Simulation summary

formula & space group & system & theory & remark & result & experiment \\
\hline
cubic BaZrO$_{3}$ & Pm$\bar{3}$m & - & HSE06@PBE & - & calculated band gap 5.05 eV & band gap 5.0 eV (perovskite, powder, optical spectroscopy) \\
Fe2Co4PbSi & R-3m & +1% biaxial strain in the (0001) plane, other dimensions held & PET-OMat-S (machine-learned potential) & - & energy relative to the unstrained cell 2.956 meV/atom; mean in-plane stress, positive in tension 3.651 GPa & - \\
orthorhombic Y$_{3}$Sc$_{4}$GaN$_{8}$ & Pmmm & - & r2SCAN+D3(BJ) & - & lowest optical phonon at the zone centre (negative if imaginary) 16.04 cm⁻¹ & - \\
Mo3Ru6Co & P3m1 & -2.25% biaxial strain in the (0001) plane, other dimensions held & PET-OMat-S (machine-learned potential) & - & energy relative to the unstrained cell 28.49 meV/atom; mean in-plane stress, positive in tension -15.38 GPa & - \\
trigonal W$_{2}$MoN$_{3}$ & P3m1 & - & PET-MAD-S 1.6 (machine-learned potential) & - & volume 11.8 Å³ per atom & - \\
trigonal NbS$_{2}$ & P$\bar{3}$m1 & - & PBE+D3(BJ) & - & volume 18.2 Å³ per atom & - \\
orthorhombic VNbO$_{4}$ & Cmmm & ε$_{biax}$ = +1% in the (100) plane & MACE-MPA-0 (machine-learned potential) & - & energy relative to the unstrained cell 2.729 meV/atom; mean in-plane stress, positive in tension 3.701 GPa & - \\
monoclinic HfTiMo$_{2}$ & P2/m & pressure: 6 GPa & BLYP & - & density of states within about 0.2 eV of the Fermi level 1.079 states/eV per atom & - \\
tetragonal NaSr$_{2}$SiI & P4mm & uniaxial [001] strain of -1% & DFT-PBEsol & - & volume 41.6 Å³ per atom & - \\
tetragonal NiRu & P4/mmm & - & WC+SOC & - & density of states within about 0.2 eV of the Fermi level 1.315 states/eV per atom; mean Fermi velocity 3.803 10⁵ m/s & - \\
4H-SiC & - & - & PET-OMat-S (machine-learned potential) & - & formation energy -0.26 eV per atom & formation enthalpy -66.6 kJ/mol (4H) \\
orthorhombic SnSi$_{2}$Ge$_{3}$ & Imm2 & ε$_{biax}$ = -2.4% in the (001) plane & MACE-MPA-0 (machine-learned potential) & - & volume 23.3 Å³ per atom & - \\
tetragonal BaCaHf$_{2}$O$_{6}$ & P4/mmm & pressure: 9 GPa & DFT-PBE & - & change in volume -4.971 % & - \\
Li2CdSnS4 & Pmn21 & - & DFT-PBE & - & mean electron effective mass 0.27 electron masses & - \\
MnNi2Cu & Cmmm & +1% uniaxial strain along [100], other dimensions held & DFT (LDA) & doubtful & density of states within about 0.4 eV of the Fermi level 0.886 states/eV per atom & - \\
Li6GeWS8 & P-42m & - & RPBE & - & volume 29.5 Å³ per atom & - \\
cubic CoAl$_{3}$ & Pm$\bar{3}$m & uniaxial [111] strain of +2.4% & WC & doubtful & mean Fermi velocity 5.461 10⁵ m/s & - \\
SnSe & - & sheet, in-plane ε$_{xx}$ = ε$_{yy}$ = +1.2% & DFT-r2SCAN & - & electron affinity 3.21 eV & - \\
HfTa2Nb3C6 & Cm & -1.5% biaxial strain in the (100) plane & DFT-PBEsol & - & volume 10.9 Å³ per atom & - \\
CrB-type YSi & Cmcm & under biaxial strain of +2.4% in the (100) plane, other dimensions fixed & DFT (LDA) & - & density of states within about 0.2 eV of the Fermi level 0.585 states/eV per atom; mean Fermi velocity 4.075 10⁵ m/s & - \\
Sn3Ge7 & R3m & - & DFT-PBEsol & - & volume 26.3 Å³ per atom & - \\
Bi$_{3}$Sb$_{3}$SeS$_{2}$Te$_{6}$ & - & sheet, in-plane ε$_{xx}$ = ε$_{yy}$ = -1.6% & HSE06@PBE & - & calculated smallest direct gap 1.388 eV & - \\
monoclinic Nb$_{3}$MoSi$_{8}$ & P2/m & - & optB86b-vdW & doubtful: it includes the strain energy of another functional's geometry & formation energy -0.45 eV per atom & - \\
fluorite-type PtSn$_{2}$ & - & - & DFT-PBEsol & - & bulk modulus 97 GPa & - \\